Within RPA@r2SCAN, W2MoB6 in R-3m (remark: doubtful: the cell and its end members may not have kept one structure) is found to have an energy of mixing from MoB2 and WB2 in the P6/mmm structure of -2.630 meV/atom.
Within MACE-MPA-0 (machine-learned potential), CoSn4 in Ccce (on the lattice of AuSn4) is found to have a lowest optical phonon at the zone centre (negative if imaginary) of 23.99 cm⁻¹.
RuKCs2H6 in Fm-3m was studied in DFT-LDA, where its lowest optical phonon at the zone centre (negative if imaginary) equals 68.80 cm⁻¹.
V2TaC2 in R-3m (using the HfV2C2 cell parameters) was studied in r2SCAN meta-GGA, where its density of states within about 0.2 eV of the Fermi level equals 0.552 states/eV per atom.
Within SCAN, Ga2AgHf in P4/mmm is found to have a density of states within about 0.2 eV of the Fermi level of 0.297 states/eV per atom.
C49 titanium disilicide ((100)-plane biaxial strain: +2%) was studied in HISS, where its volume equals 14.2 Å³ per atom. Experimentally, unstrained TiSi2 (Fddd) has a volume of 14.14 Å³/atom (diffraction).
BiSb3STe5 in Pm (-1.2% strain applied along the [001] axis) was studied in HISS+SOC (remark: doubtful: the gap is so narrow that the bands may be crossed or inverted), where its calculated band gap equals 0.13 eV.
AgCo2Al3 in P4/mmm was studied in GGA-PBEsol, where its bulk modulus equals 151 GPa.
Within HSE06 hybrid DFT, AuCs2As in Cmcm is found to have a calculated band gap of 1.49 eV.
Hf4MoPd in P4/mmm (on the lattice of Ti4MoPd) was studied in HSE06 hybrid DFT, where its density of states within about 0.2 eV of the Fermi level equals 0.725 states/eV per atom.
Within r2SCAN+D3(BJ), MgBaB2O5 in C2 ((100)-plane biaxial strain: +1%) is found to have a volume of 13.1 Å³ per atom.
Within GGA-PBEsol, AlZrSe in P4/nmm (remark: without LO-TO splitting) is found to have a highest zone-center phonon of 387 cm⁻¹.
Within rigid-ion Morse (force field), cubic strontium titanate in Pm-3m (strained +1.12% in shear between [110] and [001]) is found to have an energy relative to the unstrained cell of 0.595 meV/atom and a shear stress of 1.410 GPa.
Within DFT-LDA, HfTe2 (hafnium ditelluride) in P-3m1 (at 1 gigapascals) (remark: without LO-TO splitting) is found to have a highest zone-center phonon of 191 cm⁻¹.
Within DFT-LDA, MoWV2 in Fm-3m is found to have a density of states within about 0.2 eV of the Fermi level of 0.660 states/eV per atom and a mean Fermi velocity of 6.716 10⁵ m/s.
AgBSe2 in Cc (at 4 gigapascals) was studied in GGA-PBEsol, where its volume equals 18.5 Å³ per atom.
HgMg3Te4 in P-43m (+1.5% strain applied along the [001] axis) was studied in r2SCAN meta-GGA, where its lowest optical phonon at the zone centre (negative if imaginary) equals 33.40 cm⁻¹.
FePtNi10 in C2/m (-1.6% uniaxial strain along [010]) was studied in r2SCAN+rVV10, where its calculated band gap equals 0.00 eV.
W3MoRh2 in Fmm2 was studied in PET-MAD-S 1.6 (machine-learned potential), where its formation energy equals 0.12 eV per atom.
Within HSE06 hybrid DFT, YZrCu2 in Fm-3m (remark: doubtful) is found to have a lowest optical phonon at the zone centre (negative if imaginary) of 83.25 cm⁻¹.
Within r2SCAN+SOC, Zn4BaSi3 in P4/mmm is found to have a density of states within about 0.2 eV of the Fermi level of 0.209 states/eV per atom.
Within GGA-PBEsol, In3Cr2NbHf6 in Cmmm is found to have a formation energy of -0.09 eV per atom.
Within HSE06 hybrid DFT, Al3Ru3W2 in Amm2 is found to have a volume of 14.2 Å³ per atom.
Within rigid-ion Morse (force field), ZrSiO4 in I41/amd (+3% biaxial strain in the (110) plane) is found to have a volume of 11.2 Å³ per atom. When unstrained ZrSiO4 (I41/amd) is measured, the volume is 10.93 Å³/atom (diffraction).
Within r2SCAN meta-GGA, CuAu-type CuInTe2 is found to have a volume of 30.4 Å³ per atom. When CuInTe2 (I-42d) is measured, the volume is 29.33 Å³/atom (diffraction).
La2Pd4PtAu3Ag2 in Pm was studied in HSE06 hybrid DFT, where its density of states within about 0.4 eV of the Fermi level equals 0.208 states/eV per atom and its energy of mixing from LaPd2Pt2Ag and LaPd2Au2Ag in the Imm2 structure equals -10.86 meV/atom.
WNb2Mo3 in Cmmm was studied in HSEsol, where its volume equals 15.9 Å³ per atom.
Within rev-vdW-DF2+U, YSbV2O8 in I-4m2 is found to have a hole mass (harmonic mean over directions) of 1.617 m_e.
RuBaSb in P4/nmm was studied in GGA-PBEsol (remark: without LO-TO splitting), where its highest zone-center phonon equals 218 cm⁻¹.
Within AM05, Ag2RuW in Ama2 (remark: doubtful: it includes the strain energy of another functional's geometry) is found to have a formation energy of 0.54 eV per atom.
ZnAuLaSb2 in P3m1 was studied in AM05, where its volume equals 27.4 Å³ per atom.
GaInMg4As2N8 in Pm was studied in r2SCAN meta-GGA, where its electron effective mass equals 0.22 electron masses.